Calculated properties

tetragonal Zr₂GeSiO₈ (space group No. 115), +3% biaxial strain in the (100) plane, other dimensions held | PET-OMat-S (machine-learned potential) | energy relative to the unstrained cell: 27.62 meV/atom | mean in-plane stress, positive in tension: 5.604 GPa
orthorhombic Fe-Co-Pd-Ni compound Fe₂CoPd₂Ni (space group No. 38), +1.5% uniaxial strain along [010] | GGA-PBE | density of states within about 0.2 eV of the Fermi level: 0.819 states/eV per atom | spin polarisation near the Fermi level: -66.60 % | largest spin moment on one atom: 2.961 μB | energy relative to the unstrained cell: 1.071 meV/atom | uniaxial stress, positive in tension: 1.780 GPa
YAlN2 (space group P-4m2) | GGA-PBEsol | hole mass (harmonic mean over directions): 1.137 m_e
orthorhombic Co-Ir compound CoIr₃ (space group No. 47), on the lattice of CoCu3 | GGA-PBE | density of states within about 0.2 eV of the Fermi level: 0.998 states/eV per atom
CsLaCl4 (space group R-3m), at 4.5 GPa | rSCAN | volume: 29.5 Å³/atom
macedonite (PbTiO₃), +3% biaxial strain in the (110) plane | GGA-PBEsol | lattice constant a: 3.906 Å | density: 7.651 g/cm³ | mean distance to the nearest neighbour: 1.998 Å | shortest distance from Pb to its first shell of neighbours: 2.495 Å | longest distance from Pb to its first shell of neighbours: 2.889 Å | strain normal to the (110) plane: -1.480 %; vs measured: unstrained PbTiO3 (P4mm): density 7.9 g/cm³ (single crystal); unstrained PbTiO3 (tetragonal perovskite, P4mm): a = 3.903, c = 4.144 Å (298 K)
tetragonal K₄PtNiH₄ (potassium platinum nickel hydride) (space group No. 123), -3% uniaxial strain along [110], other dimensions held | GGA-PBEsol | energy relative to the unstrained cell: 2.856 meV/atom | uniaxial stress, positive in tension: -1.509 GPa
rhombohedral LiPt₂S₃ (lithium platinum sulfide) (space group No. 166) | GGA-PBEsol | mean electron mass: 0.35 m_e
tetragonal ordered AuCl₀.₈Br₀.₂ (space group No. 139) | GGA-PBE (remark: doubtful: it relaxed to a cell whose proportions differ from the given one's by over 8%) | volume: 23.6 Å³/atom
cubic Ba₂ZrRuO₆ (barium zirconium ruthenium oxide) (space group No. 225), at 1.5 GPa | GGA-PBE | density of states within about 0.2 eV of the Fermi level: 0.239 states/eV per atom | spin polarisation near the Fermi level: -96.59 % | largest spin moment on one atom: 1.442 μB
beta-LiAl, +2% uniaxial strain along [001] | GGA-PBE | density: 1.747 g/cm³ | mean distance to the nearest neighbour: 2.757 Å | shortest distance from Li to its first shell of neighbours: 2.757 Å | longest distance from Li to its first shell of neighbours: 2.757 Å | mean transverse strain: -0.726 %; vs measured: unstrained LiAl (δ, cubic, Fd-3m): density 1.725 g/cm³
monoclinic AlIn₂Ga₃N₆ (aluminum indium gallium nitride) (space group No. 8), +1% uniaxial strain along [100] | GLLB-SC | calculated smallest direct gap: 1.928 eV
monoclinic InAlGa₂Sb₄ (indium aluminum gallium antimonide) (space group No. 8) | GGA-PBE | volume: 31.6 Å³/atom
cubic CdAl₂Se₄ (cadmium aluminum selenide) (space group No. 227) | GGA-PBEsol | calculated band gap: 1.40 eV; vs measured: CdAl2Se4 (I-4): band gap 3.07 eV (single crystal, 85 K, transmittance and reflectance)
chalcopyrite ZnGeAs₂, -3% uniaxial strain along [001] | r²SCAN (remark: without LO-TO splitting) | top optical phonon: 279 cm-1; vs measured: unstrained ZnGeAs2 (I-42d): highest zone-centre phonon 276 cm⁻¹ (room-temperature micro-Raman)
GaP (gallium phosphide), -1% uniaxial strain along [110] | PET-OMat-S (machine-learned potential) | energy relative to the unstrained cell: 0.899 meV/atom | uniaxial stress, positive in tension: -1.352 GPa
InS (indium sulfide), freestanding sheet, -1.2% uniaxial strain along a shortest lattice vector | AM05 | electron affinity: 4.37 eV
wurtzite GaAs (space group No. 186) | PET-OMAD-S (machine-learned potential) (remark: without LO-TO splitting) | top optical phonon: 255 cm-1; vs measured: GaAs (P63mc): highest zone-centre phonon 267 cm⁻¹ (nanostructure, Raman scattering at room temperature)
trigonal LuYAl₂O₆ (lutetium yttrium aluminum oxide) (space group No. 164) | HSE06@PBE | calculated smallest direct gap: 5.687 eV
In3Al3As3Bi2Sb (space group Cm) | GGA-PBE | density of states within about 0.4 eV of the Fermi level: 0.131 states/eV per atom
orthorhombic Ca₂LaMn₃O₇ (calcium lanthanum manganese oxide) (space group No. 47) | PBE+U | lattice constant a: 3.749 Å | lattice constant b: 4.084 Å | lattice constant c: 11.77 Å
tetragonal LaYAl₂O₆ (lanthanum yttrium aluminum oxide) (space group No. 123) | LDA | hole mass (harmonic mean over directions): 0.802 m_e
La2TiCoS6 (space group Fm-3m) | GGA-PBEsol | lattice constant a: 9.103 Å | density: 5.080 g/cm³ | mean distance to the nearest neighbour: 2.426 Å
SnW₃Se₆Te₂, freestanding sheet | GGA-PBEsol | mean distance to the nearest neighbour: 2.572 Å | height between the outermost atoms: 3.651 Å | lattice constant a: 6.786 Å | lattice constant b: 12.37 Å | mean distance from the Sn site to its 6 nearest neighbours: 2.789 Å